DFT results

formula, symmetry, system, theory, remark, result, expt.
Sn, -, "(110) slab, around 12 Å in thickness", WC, -, DOS near EF (about ±0.2 eV) 0.568 states/eV per atom, -
KAlF4, P4/mbm, -, GGA-PBEsol, -, E_form -3.33 eV/atom, -
TiVO4, P-42_1m, -, PBE+U, -, magnetic moment per atom 0.17 μB per atom, -
BiSbSeTe2, R3m, "2D slab, layer count 1", r2SCAN+D3(BJ), doubtful, E_vac − E_CBM 4.26 eV, -
ordered Cd0.5Mg0.5O, R-3m, "(10-10) surface, film 3.6 angstroms in thickness", GGA-PBEsol, -, surface energy σ 1.44 J/m^2, -
ordered K0.25Rb0.75NaTe, P-43m, -, GGA-PBEsol, -, incompressibility 16 GPa, -
Hf2ZrMoC4, C2/m, "(010) surface, film 4.9 angstroms in thickness", GGA-PBEsol, -, DOS near EF (about ±0.2 eV) 0.463 states/eV per atom, -
Li3Bi, P6_3/mmc, "(0001) surface, film 17.0 angstroms in thickness", HSE06+D3(BJ), -, calculated bandgap 1.11 eV, bulk Li3Bi (Fm-3m): band gap = 0.7 eV (thermal gap)
BiSb3Se3Te3, Cm, -, PET-OMAD-S+D3(BJ) (machine-learned potential), without LO-TO splitting, ω_max(Γ) 179 cm^-1, -
LuThAl6, P-6m2, "(11-20) surface, film 15.7 angstroms in thickness", r2SCAN+D3(BJ)-ATM, -, surface energy σ 1.56 J/m^2, -
Zr2Ge2PCl, P4mm, "neutral Cl antisite on the P site, vs. pure elements, 24 atoms/cell", DFT-LDA, doubtful: it includes the strain energy of another functional's geometry, energy of formation -0.61 eV, -
alpha-Ta, -, "(110) surface, film 11.7 angstroms in thickness", rSCAN, -, work function 4.92 eV, "work function = 4.74 eV (single crystal, (110) face, value recommended in a review of measurements)"
rutile SnO2, -, "(100) surface, film 11.9 angstroms in thickness", PBE+D3, -, ionization potential 8.12 eV, SnO2 (P42/mnm): ionisation energy = 7.9 eV (valence band maximum relative to vacuum)
MgHf2O5, Cmcm, "(001) surface, film 5.2 angstroms in thickness", rSCAN, -, E_vac − E_CBM 1.98 eV, -
Zn2CdS3, Cmc2_1, -, SevenNet-l3i5 (machine-learned potential), -, E_form -0.75 eV/atom, -
HfSSe, -, 2D slab, HSE, doubtful, ionization potential 6.18 eV, -
Ba2AgSb, Fm-3m, "(110) surface, film 8.7 angstroms in thickness", GGA-PBE, -, E_vac − E_CBM 2.76 eV, -
ordered LiGeTa0.25Nb0.75O5, Pm, -, GGA-PBE, doubtful, CBM effective mass 1.79 m_0, -
Bi3Te2Se, P3m1, "neutral Bi-on-Se antisite (3-fold site), 36-atom cell", PBE+D3(BJ), -, average nearest-neighbor outward relaxation at the defect site 0.032 Å; max. displacement of host atoms 0.137 Å, -
TiMoNi4, C2/m, -, GGA-PBEsol, -, a-axis lattice constant 8.445 Å; b 2.660 Å; lattice parameter c 6.956 Å; ρ_calc 8.827 g/cm^3; mean distance to the closest neighbouring atom 2.522 Å; conventional-cell β 114.3 degrees, -
Cd4Zn2S3Se3, P3m1, "neutral Se vacancy (next to 1 Cd and 3 Zn), vs. pure elements, 36 atoms/cell", GGA-PBE, doubtful: it includes the strain energy of another functional's geometry, energy of formation 3.02 eV, -
Cd6Se2STe3, P31m, -, GGA-PBEsol, -, incompressibility 46 GPa, -
FeCoPt6Ni4, I4/mmm, -, GGA-PBEsol, -, cell volume per atom 12.9 Å3/atom, -
MgZn5O6, P3m1, "neutral interstitial Mg, 36-atom supercell", GGA-PBEsol, -, max. displacement of host atoms 0.745 Å, -
WPt6Al6, Cm, "neutral Al vacancy (site 2 of 4), vs. pure elements, 26 atoms/cell", PET-OMat-S (machine-learned potential), -, energy of formation 2.41 eV, -
CuPt-ordered InGaP2, R3m, "S substituting for P (next to 3 Ga and 1 In), 1 in 14", GGA-PBE, -, a-axis lattice constant 4.076 Å; lattice parameter c 19.93 Å; mean dopant–neighbour distance over the 4 closest atoms 2.587 Å; per-atom volume change ΔV/V0 1.188 %, -
La2Ir2I, P6_3/mmc, "neutral I vacancy, vs. pure elements, 30 atoms/cell", PET-OMat-S (machine-learned potential), -, energy of formation 3.23 eV, -
NbMoN2, P-6m2, "W atom occupying a Nb lattice site, substitution level 1/8", GGA-PBE, -, DOS near EF (about ±0.4 eV) 0.432 states/eV per atom, -
ordered W0.5Mo0.5Si2, P4/mmm, -, optB88-vdW, doubtful: it includes the strain energy of another functional's geometry, E_form -0.19 eV/atom, -
Ru, -, "(10-10) surface, film 9.3 angstroms in thickness", PBE+rVV10L, -, calculated bandgap 0.00 eV, "bulk Ru (hexagonal, P63/mmc): band gap = 0 eV (a metal, no gap)"
ordered In0.75Ga0.25Se, Cm, -, DFT-LDA, doubtful: the gap is so narrow that the bands may be crossed or inverted, calculated bandgap 0.14 eV, -
Pb2SnS3, P21/m, "(010) surface, 4.2 Å film", HSE06@PBE, -, E_vac − E_CBM 3.04 eV, -